Computed values

Calculations on CsB₃S₅ (P1, triclinic) ([100] axis strained uniaxially by -1.5%) with HSE06 hybrid DFT yield a calculated band gap of 3.52 eV.

With r2SCAN+rVV10, we obtain for VSn3S2Se6 (P3m1) a density of states within about 0.4 eV of the Fermi level of 0.255 states/eV per atom, a spin polarisation near the Fermi level of 71.18 % and a largest spin moment on one atom of 1.580 μB.

In experiments on SrO (Fm-3m) at ambient pressure, the volume is 17.18 Å³/atom (diffraction). Calculations on SrO (Pm-3m) (at 10 GPa) with MACE-MPA-0+D3(BJ) (machine-learned potential) yield a volume of 13.9 Å³/atom.

Calculations on CrRh (Pmma, orthorhombic) with RPA@PBEsol (remark: doubtful: it includes the strain energy of another functional's geometry) yield a formation energy of -0.14 eV/atom.

Calculations on In4Al2SbAs5 (P3m1) with GAM yield a volume of 29.7 Å³/atom.

Calculations on tetradymite-type Bi₂Te₂Se (R3̄m, rhombohedral) ([11̄00] axis strained uniaxially by -0.75%) with r2SCAN+D3(BJ) yield an energy relative to the unstrained cell of 0.336 meV/atom and a uniaxial stress, positive in tension of -0.428 GPa.

With r2SCAN meta-GGA, we obtain for CoPtNiSi₃ (Pmm2, orthorhombic) ([100] axis strained uniaxially by -1.2%) a longest distance from Si to its first shell of neighbours of 3.060 Å and a mean transverse strain of 0.557 %.

With MACE-MPA-0 (machine-learned potential), we obtain for MgCdZn₂O₄ (Pm, monoclinic) a bulk modulus of 107 GPa.

Calculations on Rh₂Pd₂SbAs (P4mm, tetragonal) with HISS yield a calculated band gap of 0.00 eV.

With DFT (PBEsol), we obtain for La₈Pd₂Se₂S₃O (C2/m, monoclinic) (under 1.5 GPa pressure) a density of states within about 0.4 eV of the Fermi level of 0.578 states/eV per atom.

With BLYP, we obtain for Sn₂CdHgS₄ (P2/m, monoclinic) (remark: doubtful: it includes the strain energy of another functional's geometry) a formation energy of -0.17 eV/atom.

Calculations on Ru₂CuAl₆ (C2/m, monoclinic) ([100] axis strained uniaxially by +1.2%) with AM05 yield a density of states within about 0.2 eV of the Fermi level of 0.212 states/eV per atom.

As measured, CuGaSe2 (I-42d) has a band gap of 1.63 eV. Calculations on chalcopyrite CuGaSe₂ with PBE0 yield a calculated band gap of 1.97 eV.

Calculations on HfZrNbSb (I4/mmm, tetragonal) (fixed ZrTiNbSb cell) with HISS yield a calculated band gap of 0.00 eV.

With GW (G0W0 from HSE06), we obtain for NaScS₂ (R3̄m, rhombohedral) (under uniaxial strain of +3% in the [112̄0] direction, other dimensions fixed) a calculated smallest direct gap of 4.639 eV.

Calculations on EuPtAl₂ (Cmcm, orthorhombic) with DFT (PBEsol) yield a net magnetic moment of 1.75 μB/atom.

Calculations on CdSnO2Br2 (P4mm) with r2SCAN+rVV10 yield a formation energy of -1.19 eV/atom.

Calculations on La₂Fe₃ZnSb₄ (P4̄m2, tetragonal) with SOGGA yield a volume of 20.2 Å³/atom.

Calculations on Ca2HfTiO6 (I4/m) with r2SCAN meta-GGA (remark: doubtful) yield a mean electron effective mass of 1.06 m_e.

Experiment gives Mn4N (Pm-3m) a saturation moment per atom of 0.192 μB (0 K). Calculations on ε-Mn₄N with HSE06 hybrid DFT yield a net magnetic moment of 3.05 μB/atom.

With SevenNet-0 (machine-learned potential), we obtain for Rb₂PdF₃Cl (Amm2, orthorhombic) a shear modulus (Hill average) of 8.70 GPa, a Young's modulus (Hill average) of 21.89 GPa, a Poisson's ratio (Hill average) of 0.258, a longitudinal speed of sound in a polycrystal of 2.698 km/s, a transverse speed of sound in a polycrystal of 1.541 km/s and an elastic Debye temperature of 176.9 K.

Calculations on C₄H₂₀B₄Cl₂N₂O₆ (P1̄, triclinic) (under 1 GPa pressure) with HSE06+D3 yield a calculated band gap of 5.37 eV.

With rev-vdW-DF2, we obtain for Li₂MoTe₄ (I4̄2m, tetragonal) (under 2 GPa pressure) a calculated band gap of 0.00 eV.

With HSE03, we obtain for HfTiZr₂O₂ (P1, triclinic) (under 6 GPa pressure) a calculated band gap of 0.00 eV.

With r2SCAN meta-GGA, we obtain for V2WSiGe5 (P1) a lattice constant a of 4.767 Å, a lattice constant b of 4.771 Å, a lattice constant c of 6.546 Å, a density of 8.708 g/cm³, a mean distance to the nearest neighbour of 2.547 Å and a shortest distance from V to its first shell of neighbours of 2.538 Å.

Calculations on CoGaB₂O₆ (R3̄, rhombohedral) (treated as non-magnetic) with RPA@r2SCAN (remark: doubtful: it includes the strain energy of another functional's geometry) yield an energy relative to the ferromagnetic start of -146.5 meV per Co atom.

With r2SCAN+rVV10, we obtain for Ti₃FeTe₆ (R3̄, rhombohedral) (remark: doubtful: it includes the strain energy of another functional's geometry) a formation energy of -0.62 eV/atom.

With SOGGA11, we obtain for YNi₂Ge₂ (P4/nmm, tetragonal) (fixed YPt₂Ge₂ cell) a density of states within about 0.2 eV of the Fermi level of 0.703 states/eV per atom.

When InP (P63mc) is measured, the electron mass is 0.078 m_e (nanostructure, along c, magneto-photoluminescence up to 29 T). Calculations on wurtzite InP (P63mc) (+1.5% shear strain between [0001] and [1-100]) with OFR2 yield a mean electron effective mass of 0.07 m_e.

Calculations on ZnLa₂MnO₆ (R3̄, rhombohedral) with r2SCAN meta-GGA yield a shear modulus (Hill average) of 66.40 GPa, a Young's modulus (Hill average) of 176.9 GPa, an elastic constant C11 of 270.6 GPa, an elastic constant C12 of 145.4 GPa, an elastic constant C13 of 113.6 GPa and an elastic constant C33 of 294.4 GPa.

With DFT (PBEsol), we obtain for Ti5WMn4 (P4/mmm) (remark: without LO-TO splitting) a highest zone-center phonon frequency of 332 cm-1.

Calculations on ordered CdS₀.₈Se₀.₂ (I4/m, tetragonal) with MACE-MPA-0 (machine-learned potential) yield a volume of 21.4 Å³/atom.